First-principles data

Task: estimate the optB88-vdW result for LiCdCl3 (lithium cadmium chloride) [C2/m, no. 12].
Answer: calculated band gap 3.1 eV

Q: What does DFT-r2SCAN give for BaCrF6 [R-3m] (spins ferromagnetic)?
A: The calculated band gap is 0.0 eV.

Task: estimate the DFT-r2SCAN result for intermetallic La4Co2ZnCd2 [Pm, no. 6] (-3% isotropic strain within the (001) plane).
Answer: calculated band gap 0.0 eV

Q: What does WC give for FeTi2BiO6 [I4mm]?
A: The calculated band gap is 0.0 eV.

Task: estimate the DFT-HSE06 result for ZrV2N [P4/nmm].
Answer: calculated band gap 0.0 eV

Task: estimate the DFT-HSE06 result for intermetallic AlMnPd6 [P4/mmm, no. 123].
Answer: calculated band gap 0.0 eV

Q: What does MS1 give for intermetallic HfPtNi4 [F-43m, no. 216]?
A: The calculated band gap is 0.0 eV.

Task: estimate the optB86b-vdW result for intermetallic BaAg2Ga [R-3m, no. 166].
Answer: calculated band gap 0.0 eV

Q: What does DFT (LDA) give for gallium orthoniobate [Pnc2, no. 30]?
A: The calculated band gap is 3.0 eV.

Q: What does evGW0@PBEsol give for CsGeSbCl6 [P312, no. 149]?
A: The calculated band gap is 5.0 eV.

Q: What does HSE06+D3 give for HfTiSnS6 (hafnium titanium tin sulfide) [R-3, no. 148] (uniaxial strain ε = +2.25% along [11-20])?
A: The calculated band gap is 1.0 eV.

Task: estimate the DFT-HSE06 result for intermetallic La2Ir4GaSn3 [P-4m2, no. 115].
Answer: calculated band gap 0.0 eV

Q: What does PBEsol+DMFT give for CaCu2ZnO4 (calcium copper zinc oxide) [Pmmm, no. 47]?
A: The calculated band gap is 1.7 eV.

Task: estimate the MS-B86bl result for Co2AlSi2 [P-3m1] (+1.12% shear strain between [1-100] and [11-20]).
Answer: calculated band gap 0.0 eV

Q: What does DFT-PBEsol give for ordered Zr0.5Ti3.5AuAg [I4mm, no. 107] (+1.5% isotropic strain within the (001) plane)?
A: The calculated band gap is 0.0 eV.

Q: What does DFT-HSE06 give for BeHg3S2Se2 [R3m, no. 160]?
A: The calculated band gap is 0.5 eV.

Q: What does DFT-r2SCAN give for Fr2NaLiS2 [P-4m2]?
A: The calculated band gap is 2.8 eV.

Q: What does r²SCAN+rVV10 give for C20H8Cl2Mn2O8S2 [P-1, no. 2]?
A: The calculated band gap is 2.3 eV.

Q: What does DFT-HSE06 give for AgHg2GaSe2S2 [P1, no. 1]?
A: The calculated band gap is 0.9 eV.

Task: estimate the AM05 result for Ti2FeAuCo2Al2 [P-4m2, no. 115] (+1.5% isotropic strain within the (001) plane).
Answer: calculated band gap 0.0 eV

Task: estimate the HLE16 result for BaBi2ZrO6 (barium bismuth zirconium oxide) [R3, no. 146].
Answer: calculated band gap 4.0 eV

Task: estimate the DFT-HSE06 result for ordered LiIn0.5Al0.5STe0.5Se0.5 [P1, no. 1].
Answer: calculated band gap 3.0 eV

When unstrained La4Ti3O12 (R-3) is measured, the band gap is 3.95 eV (powder, diffuse reflectance onset).
Q: What does mBJ give for La4Ti3O12 [R-3] (+1.6% biaxial strain in the (0001) plane)?
A: The calculated band gap is 3.6 eV.

Task: estimate the DFT-r2SCAN result for CrP [I41md] (on the lattice of VP).
Answer: calculated band gap 0.0 eV

Q: What does HSE12 give for intermetallic LaCoNiGa5 [C2, no. 5]?
A: The calculated band gap is 0.0 eV.

Q: What does HISS give for ZrPdSi [Pnma] (at 6 GPa)?
A: The calculated band gap is 0.0 eV.

Task: estimate the r²SCAN+SOC result for NaCdAsO4 [I-4] (on the lattice of NaZnAsO4).
Answer: calculated band gap 2.9 eV

Experiment gives Cu2GeSe3 (Cc) a band gap of 0.81 eV (300 K, optical absorption edge).
Q: What does sX-LDA give for copper germanium selenide [Cc, no. 9]?
A: The calculated band gap is 0.6 eV.

Q: What does DFT (LDA) give for Ga4Al3As7 (gallium aluminum arsenide) [R3, no. 146] (at a pressure of 2 GPa) (remark: doubtful: the result may owe much to the strain of another method's geometry)?
A: The calculated band gap is 1.1 eV.

Task: estimate the DFT-PBEsol result for Zr5Ru4In [P4/mmm].
Answer: calculated band gap 0.0 eV

Q: What does DFT-HSE06 give for intermetallic Pd6CuAuIn2 [P-1, no. 2] (-1.6% isotropic strain within the (001) plane)?
A: The calculated band gap is 0.0 eV.

Q: What does M05-2X give for Cd3Zn3Se5Te [P3m1, no. 156] (-0.8% isotropic strain within the (0001) plane)?
A: The calculated band gap is 3.8 eV.